Simulation summary

Q: What does HSE06 give for S2 Se1 Te1 Zn4 (I4̄) (+2% (100) biaxial strain, out-of-plane dimension fixed)?
A: The computed VBM–CBM gap is 2.4 eV.

Task: estimate the LAK result for the Mg-Y-Pd compound MgYPd₂ (Fm3̄m) (remark: doubtful: it includes the strain energy of another functional's geometry).
Answer: formation energy -0.7 eV per atom

Q: What does r2SCAN give for RbCs₂As (rubidium cesium arsenide) (Fm3̄m)?
A: The effective mass of electrons is 0.19 m₀.

Q: What does r2SCAN give for BaSr₂CaTe₄ (barium strontium calcium telluride) (P2/m) (-0.5% biaxial strain parallel to (100))?
A: The unit-cell edge length a is 8.264 Å, the b lattice parameter is 4.732 Å, the unit cell dimension c is 8.202 Å, the volumetric mass density is 4.734 g/cm³, the average nearest-neighbor distance is 3.328 Å and the smallest first-neighbour distance of tellurium is 3.298 Å.

Q: What does PBEsol give for O7 Si2 Sn1 Zr1 (C2)?
A: The softest optical mode frequency at q = 0 (negative if unstable) is 47.71 cm⁻¹, the average ε∞ is 4.236 and the polarization-averaged long-wavelength refractive index is 2.058.

Q: What does mBEEF give for the Ir-Pt-Rh compound IrPt₃Rh₄ (R3̄m)?
A: The volume is 14 Å^3/atom.

Task: estimate the PBEsol result for the Y-Ru compound YRu (P6₃/mmc).
Answer: softest optical mode frequency at q = 0 (negative if unstable) 86.58 cm⁻¹, 300 K lattice-scattering resistivity in the basal plane 53.20 micro-ohm cm, phonon-limited resistivity along the c axis at 300 K 2.789 micro-ohm cm, electron-phonon interaction constant lambda 0.368 and electronic MFP λe (T = 300 K) 15.43 nm

Task: estimate the PET-OMAD-S (machine-learned potential) result for BaMg₂PtSi (barium magnesium platinum silicide) (I4mm).
Answer: compression modulus 56 GPa

Experiment gives unstrained AlN (P63mc) an electronic permittivity of 4.6. Experiment gives unstrained AlN (wurtzite, P63mc) a refractive index of 2.15 (300 K, infrared).
Task: estimate the r2SCAN+D3(BJ)-ATM result for AlN (Fm-3m) (-3.6% biaxial strain in the (001) plane).
Answer: softest optical mode frequency at q = 0 (negative if unstable) 313.8 cm⁻¹, average ε∞ 4.633, polarization-averaged long-wavelength refractive index 2.152 and birefringence Δn (ne − no) 0.070

Task: estimate the HSE12s result for ZrMoTiTe₆ (zirconium molybdenum titanium telluride) (R3).
Answer: computed VBM–CBM gap 0.0 eV

Q: What does r2SCAN give for As1 Bi1 Mg2 O6 (Cmcm)?
A: The volumetric mass density is 5.440 g/cm³, the average nearest-neighbor distance is 1.861 Å, the unit-cell edge length a is 7.894 Å, the b lattice parameter is 12.28 Å, the unit cell dimension c is 5.399 Å and the mean As–neighbor distance (4 nearest neighbors) is 1.681 Å.

Task: estimate the SCAN+rVV10 result for VMoN2 (P-3m1).
Answer: volume 9 Å^3/atom

Experiment gives BaWO4 (I41/a) at ambient pressure a refractive index of 1.84.
Task: estimate the r2SCAN result for scheelite-type BaWO4 (I41/a) (at 4.5 GPa).
Answer: softest optical mode frequency at q = 0 (negative if unstable) 59.42 cm⁻¹, average ε∞ 3.423, polarization-averaged long-wavelength refractive index 1.850 and birefringence Δn (ne − no) 0.004

Q: What does PBEsol+DMFT give for L12 TiCo₃?
A: The maximum PM-phase persistent d-shell moment is 0.368 Bohr magnetons, the largest unscreened (instantaneous) d-shell local moment is 1.616 Bohr magnetons and the effective mass enhancement is 1.684.

Q: What does HSE06 give for BaHgBiH (P4/nmm)?
A: The formation energy is -0.5 eV per atom.

Q: What does HSEsol give for MgCd₂Zn₂S₅ (magnesium cadmium zinc sulfide) (Imm2) (+0.5% biaxial strain parallel to (001))?
A: The computed VBM–CBM gap is 2.7 eV.

Q: What does r2SCAN give for K₂Ag₂TiSe₄ (potassium silver titanium selenide) (C222) (remark: without LO-TO splitting)?
A: The highest optical phonon frequency at Γ is 325 cm⁻¹.

Q: What does LDA give for VCuAl (I4mm)?
A: The volume is 13 Å^3/atom.

Task: estimate the mBEEF result for As1 La1 O1 Ru1 (P4/nmm).
Answer: density of states N(E) averaged over approximately EF ± 0.2 eV 0.237 states/eV per atom

Task: estimate the PBEsol result for SnPt₃O₈ (tin platinum oxide) (C2/m).
Answer: compression modulus 210 GPa

Task: estimate the PET-OMat-S+D3(BJ) (machine-learned potential) result for Sc6InYN8 (R3m).
Answer: Hill-averaged shear modulus GH 136.5 GPa, Hill-averaged Young's modulus 331.7 GPa, elastic tensor component C11 388.3 GPa, elastic tensor component C12 102.5 GPa, elastic tensor component C13 95.64 GPa and elastic tensor component C33 382.0 GPa

Q: What does r2SCAN give for Pb₃ZnSn₂Te₆ (lead zinc tin telluride) (Amm2)?
A: The formation energy is -0.3 eV per atom.

Task: estimate the r2SCAN+rVV10 result for W₂GaP (tungsten gallium phosphide) (P4mm) (lattice fixed to that of W₂SiP).
Answer: computed VBM–CBM gap 0.0 eV

Q: What does PET-OMAD-S (machine-learned potential) give for B2 Ga1 N1 Sb2 (P3m1)?
A: The Hill-averaged shear modulus GH is 61.19 GPa, the Hill-averaged Young's modulus is 152.7 GPa, the elastic tensor component C11 is 195.6 GPa, the elastic tensor component C12 is 59.73 GPa, the elastic tensor component C13 is 41.49 GPa and the elastic tensor component C33 is 232.8 GPa.